{"formula": "Pd8In3Sn", "sg": "P-6m2", "case": "at 12 GPa", "xc": "GGA-PBE", "cell volume per atom [Å^3/atom]": 16.0}
{"formula": "BaHfSiCl", "sg": "R3m", "xc": "PET-MAD-S 1.6 (machine-learned potential)", "cell volume per atom [Å^3/atom]": 26.6}
{"formula": "scandium aluminum oxide (ScAlO3)", "sg": "R32", "case": "+1.5% biaxial strain parallel to (11-20), zero out-of-plane strain", "xc": "GGA-PBEsol", "nearest-neighbor distance averaged over all atoms [Å]": 1.970, "minimum first-shell distance around O [Å]": 1.920, "first-shell O bond distance (max.) [Å]": 2.030}
{"formula": "GaAlInP3", "sg": "P3m1", "case": "P3m1 order with 33% unlike pairs", "xc": "r²SCAN", "calculated bandgap energy [eV]": 1.51}
{"formula": "Ge2SSe", "sg": "R-3m", "xc": "PET-MAD-S 1.6 (machine-learned potential)", "C44 [GPa]": 54.96, "Poisson's ratio (Voigt–Reuss–Hill average)": 0.242, "polycrystalline longitudinal elastic wave velocity vl [km s⁻¹]": 4.573, "S-wave velocity of the polycrystalline material [km s⁻¹]": 2.668, "Debye temperature ΘD from the average sound velocity [K]": 318.6}
{"formula": "ferroelectric TaLiO3", "sg": "R3c", "case": "uniaxial strain ∥ [11-20]: -0.5%", "experiment": "unstrained TaLiO3 (R3c): volume = 10.56 Å³/atom (diffraction)", "xc": "CHGNet 0.3.0 (machine-learned potential)", "cell volume per atom [Å^3/atom]": 10.9}
{"formula": "Ga2Al2GeO8", "sg": "Cm", "case": "+2% uniaxial strain along [001]", "xc": "GGA-PBEsol", "cell length a [Å]": 11.96, "unit-cell parameter b [Å]": 2.958, "c [Å]": 9.483, "density [g/cc]": 4.789, "nearest-neighbor distance averaged over all atoms [Å]": 1.834, "minimum first-shell distance around O [Å]": 1.767}
{"formula": "CSi2", "sg": "C2/m", "case": "-2.4% biaxial strain in the (100) plane, other dimensions held", "xc": "MEAM (force field)", "strain-induced change in total energy [meV atom⁻¹]": 12.80, "average in-plane stress (σxx + σyy)/2 (tensile > 0) [GPa]": -6.847}
{"formula": "barium strontium titanium oxide (BaSrTi2O6)", "sg": "P4/mmm", "case": "under biaxial strain of -0.5% in the (110) plane", "xc": "rigid-ion Morse (force field)", "cell volume per atom [Å^3/atom]": 12.4}
{"formula": "CaF2-type NiSi2", "case": "-3% [001] uniaxial strain, lateral dimensions fixed", "xc": "GFN1-xTB (tight binding)", "remark": "without LO-TO splitting", "highest Γ-point phonon frequency [cm^-1]": 247}
{"formula": "BiPd", "sg": "P21/c", "xc": "GGA-PBE", "formation energy per atom [eV atom⁻¹]": -0.29}
{"formula": "Y3Sc2AlN6", "sg": "Cm", "case": "+0.8% biaxial strain in the (100) plane", "xc": "MACE-MPA-0 (machine-learned potential)", "strain-induced change in total energy [meV atom⁻¹]": 1.815, "average in-plane stress (σxx + σyy)/2 (tensile > 0) [GPa]": 2.778}